DFT results

At the PET-OMAD-S (machine-learned potential) level, CGeSi2 (space group No. 156) (under biaxial strain of +0.5% in the (0001) plane) shows an atomic volume of 15.1 Å³ per atom.
At the GGA-PBE level, BaCaMn2O6 (space group P4/mmm) (remark: not the ground state) shows a magnetic moment per atom of 0.60 μ_B/atom.
According to HSE06@PBE, ordered WSe1.5Te0.5 (space group No. 187) (P3m1 chemical order, 15% hetero-pairs) has a calculated electronic band gap of 1.15 eV.
At the GGA-PBEsol level, ordered InP0.5Sb0.5 (space group No. 160) (at a pressure of 8 GPa) (remark: doubtful) shows a density of electronic states g(E) within roughly 0.2 eV on either side of the Fermi level of 0.030 states/eV per atom.
At the rev-vdW-DF2 level, GeBiSbTe4 (space group R3m) (+2% biaxial strain in the (0001) plane, other dimensions held) shows an energy difference ΔE with respect to the unstrained lattice of 6.920 meV/atom and a half-trace of the in-plane stress tensor (compression negative) of 1.707 GPa.
According to GGA-PBE, the Hf-Pd-Cd compound Hf4PdCd (space group No. 12) (-3% [010] uniaxial strain, lateral dimensions fixed) has a density of electronic states g(E) within roughly 0.2 eV on either side of the Fermi level of 0.474 states/eV per atom, an energy difference ΔE with respect to the unstrained lattice of 11.36 meV/atom and a longitudinal stress in uniaxial tension (+) or compression (−) of -6.201 GPa.
According to DFT-LDA, RbAgF3 (space group Pm-3m) (started as Cmmm) has a density of electronic states g(E) within roughly 0.4 eV on either side of the Fermi level of 0.254 states/eV per atom, a Hill-averaged shear modulus GH of 22.53 GPa, a Hill-averaged Young's modulus of 61.91 GPa, an elastic stiffness coefficient c11 of 134.5 GPa, an elastic stiffness coefficient c12 of 55.69 GPa and an elastic stiffness coefficient c44 of 15.22 GPa.
At the GGA-PBEsol level, MoPt (space group P4/mmm) (on the lattice of CoPt) shows a minimum optical phonon frequency ω_min at the Γ point (imaginary modes negative) of 210.7 cm-1.
According to r2SCAN meta-GGA, ordered Ga0.5Al0.5P (space group No. 26) (uniaxial strain ε = +2.4% along [001]) has an average electron effective mass of 0.28 m0.
At the GGA-PBEsol level, wurtzite GaN (space group P63mc) (+0.5% uniaxial strain along [11-20]) shows a minimum optical phonon frequency ω_min at the Γ point (imaginary modes negative) of 136.3 cm-1, a mean high-frequency relative permittivity of 5.914 and a directionally averaged long-wavelength refractive index of 2.432. As measured, unstrained GaN (P63mc) has a refractive index of 2.6 (at 400 nm). As measured, unstrained GaN (hexagonal, P63mc) has an electronic permittivity of 5.35 (298 K).
According to r2SCAN meta-GGA, the gadolinium yttrium oxide GdYO3 (space group No. 156) (keeping the LaYO3 lattice) has a maximum local spin moment of 6.756 μB.
According to PBE+D3(BJ), montroydite (HgO) (space group No. 62) has a formation enthalpy of -0.33 eV/atom. In the lab, it shows a formation enthalpy of -90.46 kJ/mol (yellow, 298 K).
At the LDA (VWN) level, ordered Zr0.5Ti0.5N (space group No. 166) shows a density of electronic states g(E) within roughly 0.2 eV on either side of the Fermi level of 0.405 states/eV per atom and a mean magnitude of the group velocity on the Fermi surface of 6.604 10⁵ m/s.
According to PBE+D3(BJ), STeW (space group No. 187) has an atomic volume of 20.4 Å³ per atom.
At the r2SCAN meta-GGA level, the hafnium molybdenum nitride HfMoN2 (space group No. 187) (keeping the HfZrN2 lattice) (remark: doubtful: the average over energy may be far from the value at the Fermi level itself, and can even change the other way) shows a density of electronic states g(E) within roughly 0.2 eV on either side of the Fermi level of 0.701 states/eV per atom.
At the r²SCANh level, the palladium niobium sulfide Pd3Nb2S8 (space group No. 55) (-2.25% (001) biaxial strain, out-of-plane dimension fixed) shows a calculated minimum vertical band gap of 1.451 eV.
According to r2SCAN meta-GGA, the Lu-Ta-Pt-Zn compound LuTaPtZn (space group No. 99) has a crystallographic density Dx of 14.06 g/cm^3, a mean distance to the closest neighbouring atom of 2.812 Å, a unit cell dimension a of 3.319 Å, a length of lattice vector c of 6.610 Å and an avg. NN distance at the Lu site (10 neighbors) of 3.053 Å.
According to r2SCAN meta-GGA, VAu4 (space group I4/m) has a density of electronic states g(E) within roughly 0.2 eV on either side of the Fermi level of 0.596 states/eV per atom, a DOS spin polarization near EF of 49.79 % and a maximum local spin moment of 2.089 μB. Measurements on it find an ordered moment of 1 μB (for V, pulsed-field magnetization).
According to SevenNet-0 (machine-learned potential), CdGeHfMgO6 (space group No. 146) has an atomic volume of 11.4 Å³ per atom.
According to PET-OMat-S (machine-learned potential), WC (space group Cmcm) has a formation enthalpy of 0.35 eV/atom. In experiments on WC (α, P-6m2), the formation enthalpy is -40 kJ/mol (single crystal).
At the GGA-PBE level, fluorite HfO2 shows a formation enthalpy of -3.46 eV/atom. Experimentally, HfO2 (monoclinic, P21/c) has a formation enthalpy of -1144.7 kJ/mol (298 K).
According to rVV10, Ga2AlBN4 (space group Pmm2) (remark: doubtful) has an orientationally averaged effective hole mass (harmonic average) of 1.612 m0.
At the GGA-PBEsol level, Ni4GeSn (space group P-6m2) (at 7.5 GPa) shows a calculated electronic band gap of 0.00 eV.
According to GGA-PBEsol, AlF3 (space group Pm-3m) has a minimum optical phonon frequency ω_min at the Γ point (imaginary modes negative) of 214.6 cm-1, a mean high-frequency relative permittivity of 1.915, a directionally averaged long-wavelength refractive index of 1.384 and a birefringence n∥ − n⊥ relative to the optic axis of 0.000. In the lab, AlF3 (R-3c) shows a refractive index of 1.385.